Calculations on a nickel(0 0 1) slab (t_film = 8.7 Å) with PW91 yield a total magnetic moment per atom of 0.65 Bohr magnetons per atom.
Calculations on MoWS4 (P-6m2) with DFT-PBE yield a theoretical width of the largest electronic gap close to EF of 0.812 eV and a theoretical energy gap between occupied and unoccupied states of 0.812 eV. Experimentally, MoWS4 (alloy, P63/mmc) has a band gap of 1.4 eV (photoluminescence at ambient conditions).
With DFT-PBEsol, we obtain for the (11-20) surface of HfMoN2 (P-6m2) (5.4 Å film) a surface energy σ of 1.19 J/m^2.
Calculations on a Hg2MgSTe2(11-20) slab (P3m1) (t_film = 4.5 Å) with DFT-PBEsol yield a theoretical bandgap of 1.70 eV.
With DFT-r2SCAN, we obtain for Ni3Te2 (P2_1/m) a density of states within about 0.2 eV of the Fermi energy of 0.826 states/eV per atom.
With DFT-HSE06, we obtain for an YKS2(11-20) slab (R-3m) (t_film = 4.1 Å) an EA of 1.96 eV.
Calculations on a Ge2N2O(0 1 0) slab (Cmc2_1) (t_film = 11.7 Å) with MS2 yield an E_vac − E_VBM of 6.78 eV.
Calculations on a sheet of SnGeSe4 (P2/m) (1 ML) with DFT (LDA) yield an E_vac − E_VBM of 5.90 eV.
Calculations on Ti3Pt (Pm-3n) with DFT-PBEsol yield a density of states within about 0.4 eV of the Fermi energy of 1.126 states/eV per atom.
With LDA (VWN), we obtain for a sheet of TiSSe a theoretical bandgap of 0.00 eV.
With MACE-MPA-0 (machine-learned potential), we obtain for delafossite AgInO2 (R-3m) a stiffness matrix element C44 of 16.68 GPa and a ν_VRH of 0.348.
Calculations on an AlOs2Ta(1 1 0) slab (Fm-3m) (t_film = 8.7 Å) with PET-OMAD-S (machine-learned potential) yield a surface energy σ of 2.97 J/m^2.
Calculations on an AlSc2N3(0 0 1) slab (Immm) (t_film = 9.2 Å) with DFT-PBEsol yield an E_vac − E_VBM of 3.31 eV.
With DFT-r2SCAN, we obtain for Sn2SeTe (R-3m) a volume per atom of 29.7 A^3/atom.
Calculations on GeC2O6 (C222) with DFT-PBEsol yield a volume per atom of 10.5 A^3/atom.
Calculations on In4AlGaP3As3 (Cm) with DFT-PBEsol yield an electron effective mass m* of 0.04 m_e.